Calculated properties

Crystal & Symmetry & System & Method & Remark & Result & lab value \\
\hline
InAl2P3 & Imm2 & - & LDA & - & harmonic mean of the directional hole effective masses 0.317 m₀ & - \\
AgCu & P6$_3$/mmc & - & BEEF-vdW & doubtful: the cell is unstable against strain in DFT & C$_{11}$ 58.06 GPa; C$_{12}$ 87.17 GPa; C$_{13}$ 50.14 GPa; C$_{33}$ 108.1 GPa; C$_{44}$ 23.33 GPa & - \\
Cu$_4$MgTi & F$\bar{4}$3m & on the lattice of MgHfCu4 & SCAN & - & calculated band gap 0.0 eV & - \\
Cs$_2$Mg$_2$S$_4$Sr & C2/m & +1.6% biaxial strain in the (001) plane & HSE & - & calculated minimum vertical band gap 3.695 eV; total energy per atom referenced to zero strain 2.917 meV per atom; mean in-plane stress σ$_∥$ (positive = tensile) 0.950 GPa & - \\
K$_2$Pd$_3$Te$_4$ & Fmmm & - & r²SCAN & - & harmonic mean of the directional hole effective masses 0.624 m₀ & - \\
NbO$_4$Sc & C2/c & - & SevenNet-0 (machine-learned potential) & - & average volume per atom 11 Å³ per atom & - \\
calcite-type BGaO$_3$ & - & -0.8% uniaxial strain along [0001] & GGA-PBEsol & - & average volume per atom 9 Å³ per atom & unstrained BGaO3 (R-3c): volume = 8.53 Å³/atom (100 K, diffraction) \\
F$_6$TlV & R$\bar{3}$m & - & LDA & doubtful & CBM effective mass 1.74 m₀ & - \\
B$_2$O$_3$PbS$_3$Zr & P1 & - & HSEsol & - & calculated band gap 3.2 eV & - \\
GeZr & Pnma & - & SevenNet-l3i5 (machine-learned potential) & - & average volume per atom 19 Å³ per atom & - \\
LiNOTi & P$\bar{6}$m2 & on the lattice of LiZrNO & r²SCAN & - & calculated band gap 0.7 eV & - \\
BaO$_3$Pt & P6$_3$mc & - & evGW0@r2SCAN & - & calculated band gap 4.2 eV & - \\
Al$_3$As$_3$BSb & P3m1 & - & PET-OMAD-S (machine-learned potential) & - & average volume per atom 22 Å³ per atom & - \\
Ca$_2$MgRh$_2$ & Immm & - & HSE & - & lowest optical-branch frequency at the BZ center (negative for an imaginary mode) 88.40 cm⁻¹ & - \\
Mg$_2$PbSeSnTe$_3$ & Pm & - & HSE & - & Mg-site bond length averaged over the 4 nearest neighbours 2.738 angstrom & - \\
GeIr$_2$Ni$_2$Si & P4mm & - & GGA-PBEsol & without LO-TO splitting & highest-frequency Γ mode without LO–TO splitting 437 cm⁻¹ & - \\
2H-Te$_2$W & P6$_3$/mmc & -0.8% uniaxial strain along [0001] & r2SCAN+rVV10 & - & total energy per atom referenced to zero strain 0.229 meV per atom; uniaxial stress σ (positive in tension) -0.361 GPa & - \\
Pb$_4$SSe$_2$Te & P2/m & - & GGA-PBEsol & without LO-TO splitting & highest-frequency Γ mode without LO–TO splitting 163 cm⁻¹ & - \\
CdMg$_2$Te$_3$ & Cc & - & PET-OMat-S (machine-learned potential) & - & average volume per atom 35 Å³ per atom & - \\
YAsTe & P4/nmm & - & AM05 & - & ΔH$_f$ -1.2 eV/atom & - \\
CaC2-type BaO$_2$ & - & - & HISS+SOC & - & calculated minimum vertical band gap 4.563 eV & - \\
BrCdClO$_2$Sr$_2$ & I4mm & - & r2SCAN+D3(BJ) & - & harmonic mean of the directional hole effective masses 0.619 m₀ & - \\
In4As3Sb & Pmm2 & - & LDA & - & ΔH$_f$ -0.2 eV/atom & - \\
CrPb$_3$SeTe$_3$ & R3m & - & HSE & - & largest single-site spin moment (m$_{max}$) 3.911 μB & - \\